{"formula": "NbBiLi₂O₆", "sg": "R3, #146", "case": "(0001) biaxial strain, ε = -1%", "xc": "PBEsol", "lattice parameter a [angstrom]": 5.169, "length of lattice vector c [angstrom]": 14.10, "density [g/cm³]": 6.285, "⟨d_NN⟩ [angstrom]": 1.959, "minimum first-shell coordination distance d_min of Nb [angstrom]": 1.924, "d_max from Nb to its first coordination shell [angstrom]": 2.043}
{"formula": "Cu₃V₄SmO₁₂", "sg": "C2/m, #12", "xc": "PBE+U", "lattice parameter a [angstrom]": 10.50, "b lattice parameter [angstrom]": 7.438, "length of lattice vector c [angstrom]": 7.421, "conventional unit cell angle β [deg]": 134.6}
{"formula": "Nb₂S₂TeSe", "sg": "R3m, #160", "xc": "PBE+D3(BJ)", "lattice parameter a [angstrom]": 3.423, "length of lattice vector c [angstrom]": 73.70, "density [g/cm³]": 6.083, "⟨d_NN⟩ [angstrom]": 2.538, "minimum first-shell coordination distance d_min of Se [angstrom]": 2.614, "d_max from Se to its first coordination shell [angstrom]": 2.616}
{"formula": "NbHfSrPbO₆", "sg": "F-43m, #216", "xc": "PBEsol", "lattice parameter a [angstrom]": 8.130, "density [g/cm³]": 8.186, "⟨d_NN⟩ [angstrom]": 2.184, "minimum first-shell coordination distance d_min of Hf [angstrom]": 2.060, "d_max from Hf to its first coordination shell [angstrom]": 2.060}
{"formula": "Sn₄Ni₃", "sg": "C2/m, #12", "case": "-1% strain applied along the [010] axis", "observed": "Sn4Ni3 (C2/m): a = 12.214, b = 4.06, c = 5.219 Å (diffraction, on the paper's own axes); unstrained Sn4Ni3 (C2/m): density 8.64 g/cm³", "xc": "PBE", "lattice parameter a [angstrom]": 12.35, "b lattice parameter [angstrom]": 4.058, "length of lattice vector c [angstrom]": 5.290, "density [g/cm³]": 8.440, "⟨d_NN⟩ [angstrom]": 2.606, "minimum first-shell coordination distance d_min of Ni [angstrom]": 2.556}
{"formula": "SnTiBa₂O₆", "sg": "P4/mmm, #123", "case": "(001) biaxial strain, ε = -3%", "xc": "PBE", "lattice parameter a [angstrom]": 5.620, "length of lattice vector c [angstrom]": 4.217, "density [g/cm³]": 6.699, "⟨d_NN⟩ [angstrom]": 2.154, "minimum first-shell coordination distance d_min of O [angstrom]": 1.932, "d_max from O to its first coordination shell [angstrom]": 2.108}
{"formula": "LuYCl₆", "sg": "C2, #5", "case": "+1% strain applied along the [100] axis", "xc": "PBE+D3(BJ)", "lattice parameter a [angstrom]": 6.836, "b lattice parameter [angstrom]": 11.62, "length of lattice vector c [angstrom]": 6.380, "density [g/cm³]": 3.342, "⟨d_NN⟩ [angstrom]": 2.601, "minimum first-shell coordination distance d_min of Cl [angstrom]": 2.594}
{"formula": "TiWGe₂", "sg": "Pmm2, #25", "case": "-1.5% strain applied along the [001] axis", "xc": "r2SCAN", "lattice parameter a [angstrom]": 3.144, "b lattice parameter [angstrom]": 4.096, "length of lattice vector c [angstrom]": 4.837, "density [g/cm³]": 10.05, "⟨d_NN⟩ [angstrom]": 2.653, "minimum first-shell coordination distance d_min of W [angstrom]": 2.643}
{"formula": "Ni₂CaF₈", "sg": "I422, #97", "xc": "PBE+U", "lattice parameter a [angstrom]": 5.278, "length of lattice vector c [angstrom]": 10.56}
{"formula": "InSc₃YN₅", "sg": "Imm2, #44", "case": "pressurized to 10 GPa", "xc": "r2SCAN", "lattice parameter a [angstrom]": 3.223, "b lattice parameter [angstrom]": 4.579, "length of lattice vector c [angstrom]": 16.01, "density [g/cm³]": 5.741, "⟨d_NN⟩ [angstrom]": 2.236, "minimum first-shell coordination distance d_min of N [angstrom]": 2.183}
{"formula": "AlGaPAs", "sg": "R3m, #160", "case": "(11-20) biaxial strain, ε = +1%", "xc": "PBEsol", "lattice parameter a [angstrom]": 3.957, "length of lattice vector c [angstrom]": 19.47, "density [g/cm³]": 3.853, "⟨d_NN⟩ [angstrom]": 2.397, "minimum first-shell coordination distance d_min of Ga [angstrom]": 2.378, "d_max from Ga to its first coordination shell [angstrom]": 2.444}
{"formula": "SnAg₈Se₆", "sg": "Pmn2₁, #31", "case": "(001) biaxial strain, ε = +1.5%", "observed": "SnAg8Se6 (β', Pmn21): a = 11.07 Å (298 K, on the paper's own axes); unstrained SnAg8Se6 (Pmn21): density 7.01 g/cm³ (298 K, directly measured density)", "xc": "PBE", "lattice parameter a [angstrom]": 8.225, "b lattice parameter [angstrom]": 8.046, "length of lattice vector c [angstrom]": 11.00, "density [g/cm³]": 6.642, "⟨d_NN⟩ [angstrom]": 2.612, "minimum first-shell coordination distance d_min of Se [angstrom]": 2.557}